DFT results

The point defect V(Se)⁰ in rhombohedral Cd1 Mn1 S1 Se1 (R3m) (32-atom cell, from the pure elements) was studied in DFT (PBEsol), where its energy of formation equals 2.3 eV.

Within DFT (PBEsol), the point defect V(Cl)⁰ in trigonal As1 Ca2 Cl1 (P3m1) (under +1.5% of biaxial strain in the (0001) plane (on the ordered crystal's own axes), 36-atom cell) is found to have an average displacement of first-nearest-neighbor atoms away from the defect site of 0.024 Å and a largest atomic shift in the host crystal of 0.073 Å.

orthorhombic Al2 As1 In2 P2 Sb1 (Pmm2) was studied in DFT (PBE), where its V/N equals 26 Å3/atom.

A neutral Cd vacancy (site 2 of 6) in Cd6SSe5 (Cm) (24-atom cell) was studied in r2SCAN+D3(BJ) (remark: doubtful: the moment doesn't fit the electron count, so bands are partly filled on this k-mesh), where its M_tot per cell equals 1.608 Bohr magnetons and its maximum local spin moment equals 0.245 Bohr magnetons.

The point defect V(Al)⁰ (next to 11 Al, 2 Cu and 2 Pt) in orthorhombic Al8 Cu2 Pt1 Ru1 (C222) (36-atom cell, from the pure elements) was studied in DFT (PBEsol), where its energy of formation equals 1.3 eV.

Within DFT (PBEsol), GaSb (gallium antimonide) is found to have a V/N of 29 Å3/atom.

Within r2SCAN meta-GGA, orthorhombic Ge1 Si1 (100) (Ama2) (7.8 Å film, hydrogen-capped) is found to have a calculated lowest direct bandgap of 1.388 eV.

Within HSE06@PBE, orthorhombic Al1 As1 Ga1 In2 P3 (Pmm2) is found to have a calculated band gap E_g of 1.5 eV.

zincblende SnGe (110) (8.6 Å film, hydrogen-capped) was studied in DFT (PBEsol), where its calculated band gap E_g equals 0.7 eV.

Within DFT (PBE), the (010) surface of M'-YTaO4 (P2/c) (11.1 Å film) is found to have an ionization energy of 7.5 eV.

The point defect Sb(Ge) in orthorhombic Ge1 O8 Si1 Sn2 (Cmmm) (1 in 4) was studied in DFT (PBEsol), where its substitutional energy equals 1.8 eV.

Within DFT-LDA, the (11-20) surface of LaYO3 (P-3m1) (3.8 Å film) is found to have an ionization energy of 4.6 eV.

Within DFT-LDA, orthorhombic Ni1 Pt1 Si2 (010) (Pmc2₁) (11.7 Å film) (remark: doubtful: it includes the strain energy of another functional's geometry) is found to have a surface energy of 2.6 J/m².

Within PBE+D3(BJ), the (0001) surface of BaSn3 (P63/mmc) (10.8 Å film) is found to have a surface energy of 0.5 J/m².

Within DFT (PBE), the point defect V(N)⁰ in delta-hafnium mononitride (32-atom cell, Hf-rich) (remark: doubtful: it includes the strain energy of another functional's geometry) is found to have an energy of formation of -0.3 eV.

Mg substituting for Zn in CdZnO2 (P-4m2) (1 in 8) was studied in r2SCAN meta-GGA, where its substitutional energy equals -2.5 eV.

The point defect V(Ti)⁰ in orthorhombic HfTiO₄ (hafnium titanate) (P2₁2₁2) (24-atom cell) was studied in DFT (PBEsol), where its average displacement of first-nearest-neighbor atoms away from the defect site equals 0.193 Å and its largest atomic shift in the host crystal equals 0.369 Å.

TiIrO3 (R3c) was studied in DFT (PBE), where its density of states N(E) averaged over approximately E_F ± 0.4 eV equals 0.573 states/eV per atom, its near-E_F spin polarization equals 53.05 % and its maximum local spin moment equals 0.390 Bohr magnetons.

Within DFT (PBE), rhombohedral Ag1 H3 Li1 (R3c) is found to have a V/N of 10 Å3/atom.

The point defect Liᵢ⁰ in monoclinic Hf1 Mg1 O8 Ta2 (P2) (24-atom cell, from the pure elements) was studied in DFT (PBE), where its energy of formation equals 0.4 eV.

Within DFT (PBEsol), B1 lithium chloride (110) (9.0 Å film) is found to have a surface energy of 0.4 J/m².

Within SevenNet-l3i5 (machine-learned potential), PbGe3SSeTe2 (Pmm2) (remark: doubtful: the cell and its end members may not have kept one structure) is found to have an excess enthalpy over a mechanical mixture of Pmm2 Pb₄SSeTe₂ and Pmm2 Ge₄SSeTe₂ of 7.182 meV per atom.

Si (silicon) was studied in GFN1-xTB (tight binding), where its G_VRH equals 47.00 GPa, its Young's modulus (Voigt–Reuss–Hill average) equals 118.8 GPa, its stiffness matrix element C11 equals 129.3 GPa, its stiffness matrix element C12 equals 61.38 GPa, its stiffness matrix element C44 equals 58.43 GPa and its Poisson's ratio (Hill) equals 0.264. Measurements on Si (Fd-3m) find a shear modulus of 66.2 GPa, a Young's modulus of 169 GPa (diamond, 298 K, in the (111) plane), a C11 of 165.6 GPa (298 K), a C12 of 63.9 GPa (diamond cubic, single crystal, 300 K, picosecond acoustics phonon imaging), a C44 of 80 GPa (cubic) and a Poisson's ratio of 0.27 (298 K).

The point defect Hᵢ⁰ in alpha-titanium(III) chloride (32-atom cell, Ti-rich) was studied in PET-OMat-S (machine-learned potential) (remark: doubtful: it includes the strain energy of another functional's geometry), where its energy of formation equals 0.8 eV.

Cl substituting for Se in antifluorite Li2Se (Fm-3m) (1 in 16) was studied in BLYP (remark: doubtful: it includes the strain energy of another functional's geometry), where its substitutional energy equals 1.7 eV.

orthorhombic Al2 In1 P3 (100) (Cmc2₁) (17.9 Å film) was studied in r2SCAN meta-GGA, where its conduction band minimum below the vacuum level equals 3.9 eV.

orthorhombic Ge1 O4 Si1 (100) (Cmmm) (12.3 Å film) was studied in optB88-vdW, where its calculated lowest direct bandgap equals 2.303 eV.

Within r2SCAN meta-GGA, TiNbN2 (P-6m2) is found to have a density of states N(E) averaged over approximately E_F ± 0.2 eV of 0.595 states/eV per atom and a mean carrier speed at the Fermi energy of 2.441 10⁵ m/s.

Within PET-OMat-S (machine-learned potential), the (110) surface of RuNiAl2 (P4/mmm) (8.4 Å film) is found to have a surface energy of 1.9 J/m².

trigonal Li3 Na3 Sb2 (112̄0) (P3m1) (12.7 Å film) was studied in HSE06@PBE, where its ionization energy equals 4.0 eV.

monoclinic Ag2 Co9 Cu1 (Pm) was studied in r2SCAN meta-GGA, where its net spin moment equals 1.4 μB/atom.

Within PBE+D3(BJ), Pb substituting for Li in LiOH (P4/nmm) (under -1% of biaxial strain in the (001) plane, 1 in 8) (remark: doubtful) is found to have a M_tot per cell of 0.938 Bohr magnetons.